First-principles data

compound	symmetry	functional	average volume per atom [Å³ per atom]	measured
InTeI	#14	r2SCAN+rVV10	39.0	volume 38.96 Å³/atom (diffraction)
ScMg2Ru	#71	r²SCAN	18.4	-